Computed values

(11-20) ordered Ta0.5Nb0.5C surface (No. 187), 7.6 Å film
functional: PBEsol
surface energy γ: 2.77 J/m^2

ScGaS3 (P3m1), sheet, 1 layer
functional: TPSS
remark: doubtful
CBM depth below vacuum: 3.78 eV

MgCdZn6O8 (No. 8)
functional: PBEsol
a-axis lattice constant: 10.54 Å
b: 6.554 Å
c lattice constant: 7.735 Å
conventional unit-cell parameter β: 132.7 deg

CoNiCu (P3m1)
functional: PET-OMat-S (machine-learned potential)
remark: without LO-TO splitting
top zone-centre optical mode: 267 cm⁻¹

GaSb (I-4m2), under +3% of biaxial strain in the (001) plane
functional: PBEsol
a-axis lattice constant: 4.452 Å
c lattice constant: 5.942 Å

rock-salt MnO (Fm-3m), (001) surface, 4.3 Å film
functional: optB88-vdW
remark: not the ground state
density of states N(E) averaged over approximately EF ± 0.2 eV: 0.268 states/eV per atom
spin polarisation in the vicinity of the Fermi level: 7.51 %
highest spin moment of any atom: 4.580 μ_B

ordered PtGe0.5Si0.5 (No. 51)
functional: rev-vdW-DF2
calculated VBM–CBM gap: 0.00 eV

CaMgO4 (P21/c)
functional: r2SCAN
remark: doubtful: it includes the strain energy of another functional's geometry
formation enthalpy: -2.01 eV atom⁻¹

(010) cotunnite-type BaCl2 surface, 9.4 Å film
functional: HSE06@PBE
calculated min. direct gap: 6.282 eV

(100) Al2B3N5 surface (No. 5), 6.3 Å film
functional: PBEsol
calculated VBM–CBM gap: 3.25 eV

(11-20) ordered Sr0.5Ca0.5O surface (No. 187), 5.1 Å film
functional: PBE
ionisation energy: 2.37 eV

MgZnAl4O8 (F-43m)
functional: HSE06+D3(BJ)
calculated VBM–CBM gap: 6.30 eV

(110) ordered Sc0.5In0.5N surface (No. 123), 11.4 Å film
functional: PBEsol
surface energy γ: 1.04 J/m^2

BiSb3Se3Te3 (No. 1), neutral vacant selenium site (VSe) (next to 2 Bi and 4 Sb), 30-atom cell
functional: PBE+D3
calculated energy gap between occupied and unoccupied states: 0.195 eV

(010) alpha-ZrSi surface (No. 62), 5.7 Å film
functional: PBEsol
surface energy γ: 2.03 J/m^2

Ga2NP (R3m)
functional: optB88-vdW
density of states N(E) averaged over approximately EF ± 0.2 eV: 0.081 states/eV per atom

(100) ordered GaAs0.2Sb0.8 surface (No. 44), 4.3 Å film
functional: PBE
⟨dNN⟩: 2.568 Å
height difference between the highest and lowest nuclei in the film: 2.966 Å
min. internuclear distance: 2.446 Å

ordered Si0.5Ge0.5 (No. 119), aluminum substitutional on silicon (AlSi) (next to 2 Ge and 2 Si), 1 in 15
functional: r2SCAN
a-axis lattice constant: 3.942 Å
c lattice constant: 16.63 Å
average bond length at the dopant site (4 nearest neighbors): 2.450 Å
relative change in volume per atom: 0.851 %

2H-SnS2 (P-3m1), sheet, 4 layers
functional: HSE06
CBM depth below vacuum: 5.00 eV
lab value: SnS2 (P-3m1): electron affinity = 4.16 eV (single crystal, 300 K, slight surface contamination, possible band bending, XPS and IPES)

3R-MoS2 (R3m), sheet, 5 layers
functional: PBEsol
remark: doubtful
ionisation energy: 5.34 eV
lab value: MoS2 (2H monolayer, P63/mmc): ionisation energy = 6.02 eV (monolayer, UPS)

Mg3BeO4 (No. 8)
functional: PBE
remark: doubtful: the cell and its end members may not have kept one structure
energy of mixing ΔE_mix (reference states: BeO and MgO, both in space group P63mc): 105.7 meV/atom

ordered Mg0.5Zn0.5O (No. 26), silver substitutional on magnesium (AgMg), 1 in 8
functional: vdW-DF-C09
calculated max. energy gap near EF: 1.374 eV
calculated energy gap between occupied and unoccupied states: 0.061 eV
lab value: Mg0.5Zn0.5O (alloy): band gap = 4.5 eV (film)

(11-20) ZnGeO3 ilmenite surface, 7.5 Å film
functional: r2SCAN
ionisation energy: 7.52 eV

InSc2GaN4 (No. 119)
functional: PBE
calculated VBM–CBM gap: 1.58 eV